r2SCAN meta-GGA predicts that Fr2MnI2Cl4 (I4/mmm) (-1% biaxial strain in the (001) plane) has a magnetic moment of 0.3 μ_B/atom.
WC predicts that F6HfMn (R-3) has a magnetic moment of 0.6 μ_B/atom.
As measured, Co0.25Pt0.75 (Pm-3m) has a saturation moment per atom of 0.7 μB. optB86b-vdW predicts that CoPt3 (I4/mmm) has a magnetic moment of 0.7 μ_B/atom.
HSE06 hybrid DFT predicts that Ba2MnSe6Ti (P-3m1) (+0.75% biaxial strain parallel to (0001)) (remark: not the ground state) has a magnetic moment of 0.3 μ_B/atom.
r2SCAN+rVV10 predicts that Na2MnGeS4 (I-4) has a magnetic moment of 0.0 μ_B/atom.
r2SCAN meta-GGA predicts that Ge4Mn3S3Se4 (R3m) (remark: not the ground state) has a magnetic moment of 1.1 μ_B/atom.
v2-sregTM gives MnPt8 (I4/mmm) a magnetic moment of 0.6 μ_B/atom.
DFT-LDA predicts that Fe2NiPt3 (C2/m) has a magnetic moment of 1.3 μ_B/atom.
r2SCAN meta-GGA predicts that GdAg2Si2 (I4/mmm) has a magnetic moment of 0.0 μ_B/atom.
HISS gives CrIrNiPt (Pmmm) a magnetic moment of 1.1 μ_B/atom.
DFT (PBEsol) predicts that AlAu6Mo (P4/mmm) (remark: not the ground state) has a magnetic moment of 0.3 μ_B/atom.
HSE03 predicts that Au5Mn (Cmmm) (with the lattice vectors of MnPd5) has a magnetic moment of 0.8 μ_B/atom.
HSE06 hybrid DFT predicts that CrCuO2 (Cmcm) (ε_[100] = +1.5%, uniaxial) has a magnetic moment of 0.0 μ_B/atom.
DFT (PBEsol) gives FeLiO6Sn2 (R3) (remark: not the ground state) a magnetic moment of 0.5 μ_B/atom.
PBEsol+SOC predicts that IrO6RuSr (P312) has a magnetic moment of 0.1 μ_B/atom.
r2SCAN meta-GGA predicts that GeMn2Ni (P4/mmm) has a magnetic moment of 2.0 μ_B/atom.
AM05 gives Au3Mo (Pmmn) a magnetic moment of 0.2 μ_B/atom.
rVV10 predicts that Cl2MnO2Pb2 (I4/mmm) has a magnetic moment of 0.7 μ_B/atom.
LAK predicts that Heusler Ru2SiV (P = 7.5 GPa) (remark: not the ground state) has a magnetic moment of 0.2 μ_B/atom.
BLYP predicts that Co5Mo (Cmmm) has a magnetic moment of 0.6 μ_B/atom.
DFT (PBEsol) predicts that Mn2Ni3RuSc2 (Fmmm) has a magnetic moment of 1.0 μ_B/atom.
Experimentally, Fe0.2Ni0.8 (alloy, Fm-3m) has a saturation moment per atom of 1.04 μB. HSE06 hybrid DFT predicts that FeNi4 (I4/m) has a magnetic moment of 1.3 μ_B/atom.
Experiment gives unstrained Fe3Ge (cubic, Pm-3m) a saturation moment per atom of 1.65 μB. HSE06 hybrid DFT gives Fe3Ge (Pm-3m) (-0.8% biaxial strain in the (001) plane) a magnetic moment of 2.1 μ_B/atom.
rVV10 predicts that ReSe3TeW (P3m1) has a magnetic moment of 0.0 μ_B/atom.